Calculated properties

orthorhombic PVO4 (Cmcm, No. 63) (-2.4% [100] uniaxial strain) was studied in DFT (PBEsol) (remark: not the ground state), where its magnetic moment per atom equals 0.33 μB per atom.

Within DFT-LDA, cubic strontium titanium trioxide (Pm-3m, No. 221) (+2.4% [111] uniaxial strain) is found to have a lattice parameter a of 3.878 Å, a density of 5.229 g/cm^3, an average distance from each atom to its closest neighbor of 2.094 Å, a shortest bond length from O to its first coordination sphere of 1.939 Å, a longest center-to-vertex distance in the O coordination polyhedron of 1.939 Å and a mean transverse normal strain of -0.590 %. Measurements on unstrained SrTiO3 (Pm-3m) find a = 3.9 Å (single crystal, blue crystal, Ti3+ rich) and a density of 5.13 g/cm³ (synthetic).

Within SevenNet-l3i5 (machine-learned potential), MgHg2ZnSe4 (C2, No. 5) is found to have a cell volume per atom of 28.0 A^3/atom.

Within DFT-LDA, hexagonal GST147 (remark: doubtful: it includes the strain energy of another functional's geometry) is found to have a ΔE_f of -0.09 eV per atom. Measurements on it find a formation enthalpy of -135.32 kJ/mol, or -0.11687 eV/atom (layered tetradymite-like, 298 K, silver-saturated, extrapolated from 455-505 K, EMF of galvanic cells).

PtMn2 (Immm, No. 71) (lattice fixed to that of PtNi2) was studied in DFT-LDA, where its density of electronic states g(E) within roughly 0.2 eV on either side of the Fermi level equals 1.474 states/eV per atom, its average band velocity magnitude at E_F equals 2.767 10⁵ m/s and its largest atomic spin magnetic moment equals 0.000 μ_B.

Within TASK, NaMnAs (P4/nmm) (+2.4% biaxial strain in the (110) plane, other dimensions held) (remark: doubtful) is found to have a hole eff. mass (directional harmonic avg.) of 0.477 m₀.

NiC3P4 (I-42m, No. 121) was studied in MACE-MPA-0 (machine-learned potential) (remark: without LO-TO splitting), where its highest phonon wavenumber at q = 0 (without LO–TO splitting) equals 435 cm^-1.

Within DFT-LDA, rocksalt lead monoselenide (Fm-3m, No. 225) (remark: doubtful: the gap is so narrow that the bands may be crossed or inverted) is found to have a calculated E_gap of 0.14 eV. In experiments on it, the band gap is 0.27 eV (halite).

Within Tersoff (force field), 2H-SiGe (+2.4% [11-20] uniaxial strain) is found to have a strain energy of 5.518 meV per atom and a uniaxial tensile stress (negative in compression) of 3.486 GPa.

Within vdW-DF2, Sn2Ge3Si3 (Cm, No. 8) is found to have a ΔE_f of 0.13 eV per atom.

Ag5CuSn2 (Immm) (+0.8% biaxial strain in the (010) plane) was studied in DFT (PBE), where its calculated E_gap equals 0.00 eV.

Within PW91, zincblende boron monophosphide (F-43m, No. 216) is found to have a calculated E_g (direct) of 3.424 eV. Measurements on BP (F-43m) find a smallest direct gap of 4.25 eV (film, photo- and electroreflectance).

Within rev-vdW-DF2, InGa3Te4 (P3m1) is found to have a calculated E_gap of 0.15 eV.

Within GW (G0W0@PBE), AlBN2 (P3m1) (at 4 GPa) is found to have a calculated E_g (direct) of 6.623 eV.

Within revPBE, Hf2SnPtS8 (P2/m) is found to have a hole eff. mass (directional harmonic avg.) of 0.664 m₀.

Within DFT (PBE), YInSiGeO7 (P1, No. 1) is found to have a calculated E_gap of 3.11 eV.

MgZnSSe (Pmm2, No. 25) (+1% [001] uniaxial strain) was studied in GLLB-SC, where its hole eff. mass (directional harmonic avg.) equals 0.510 m₀.

AlPO4 (I-4) was studied in DFT (PBEsol), where its hole eff. mass (directional harmonic avg.) equals 3.917 m₀.

HfNb2C3 (C2/m, No. 12) was studied in r2SCAN meta-GGA, where its density of electronic states g(E) within roughly 0.4 eV on either side of the Fermi level equals 0.303 states/eV per atom.

Within GW (G0W0@PBE), Ga2PAs (P3m1, No. 156) is found to have a calculated E_gap of 1.32 eV. As measured, GaP0.5As0.5 (alloy, F-43m) has a band gap of 2.05 eV.

Within DFT (PBEsol), HfZrC2 (R-3m, No. 166) (ε_biax = +1% in the (0001) plane) is found to have a density of electronic states g(E) within roughly 0.2 eV on either side of the Fermi level of 0.149 states/eV per atom, a strain energy of 4.005 meV per atom and a mean in-plane stress (negative in compression) of 4.997 GPa.

face-centered cubic nickel was studied in DFT (PBE), where its density of electronic states g(E) within roughly 0.2 eV on either side of the Fermi level equals 1.597 states/eV per atom, its average band velocity magnitude at E_F equals 2.933 10⁵ m/s, its spin polarization near E_F equals -78.76 % and its largest atomic spin magnetic moment equals 0.661 μ_B. When Ni (Fm-3m) is measured, the ordered moment is 0.62 μB (for Ni, neutron scattering).

Within HSE06@PBE, Sr2HfSnO6 (I4/m) is found to have a calculated E_gap of 6.32 eV.

Within DFT (PBE), diindium trioxide (C2/m, No. 12) is found to have an average distance from the In site to its first coordination shell of 2.185 Å.